crystal  space group  case  experiment  method  result
ordered PbS0.2Se0.8  I4/m, no. 87  (100) facet, 9.6 Å thick layer  -  N12  calculated direct gap Eg,dir 1.072 eV
BeHg3Te4  I-42m, no. 121  -  -  HSE06  calculated direct gap Eg,dir 0.856 eV
Cd2ZnSeTe2  Cmc21  (010) surface, 7.6 Å film  -  HSE06  calculated direct gap Eg,dir 2.264 eV
Ca2PbBr6  P-31m, no. 162  (10-10) facet, 6.3 Å thick layer  -  HSE06  calculated direct gap Eg,dir 4.487 eV
MgCN2 (magnesium cyanamide)  R-3m, no. 166  -  -  LDA  calculated direct gap Eg,dir 4.340 eV
Ba2SrSb2  P-3m1, no. 164  -  -  HSE06  calculated direct gap Eg,dir 1.086 eV; directionally averaged hole effective mass (harmonic mean) 0.308 m₀
MgZn2S2Te  Imm2, no. 44  (010) facet, 10.2 Å thick layer  -  HSE06  calculated direct gap Eg,dir 2.131 eV
Y2LuScO6  P-6m2, no. 187  (11-20) facet, 5.4 Å thick layer  -  r2SCAN+D3(BJ)-ATM  calculated direct gap Eg,dir 2.957 eV
ordered CdS0.6Se0.4  Imm2, no. 44  (010) facet, 10.5 Å thick layer  -  mTASK  calculated direct gap Eg,dir 2.925 eV
HfSnS4  P21/m  sheet, 2 layers  -  rev-vdW-DF2  calculated direct gap Eg,dir 1.567 eV
SnSeTe  C2/m, no. 12  (110) facet, 3.8 Å thick layer  -  HSE12s+SOC  calculated direct gap Eg,dir 2.047 eV
ordered In0.5Ga0.5N  -  (100) film, thickness ≈ 8 Å, indexed as {11-20} in the underlying hexagonal cell, Y substituted for the outermost In  -  HISS  calculated direct gap Eg,dir 2.558 eV
ordered Hg0.5Zn0.5S  Pna21, no. 33  (010) facet, 11.9 Å thick layer  -  HSE06  calculated direct gap Eg,dir 2.323 eV
scheelite-type ScVO4  I41/a  (001) surface, 13.2 Å film  bulk ScVO4 (I41/amd): optical gap 3.49 eV (77 K, lowest band of the luminescence excitation spectrum)  HISS  calculated direct gap Eg,dir 4.845 eV
PtSiS  Pca21, no. 29  -  -  HSE06  calculated direct gap Eg,dir 2.465 eV; directionally averaged hole effective mass (harmonic mean) 0.369 m₀
CaAlAsO  P63mc, no. 186  (11-20) facet, 9.7 Å thick layer  -  HSE06  calculated direct gap Eg,dir 2.942 eV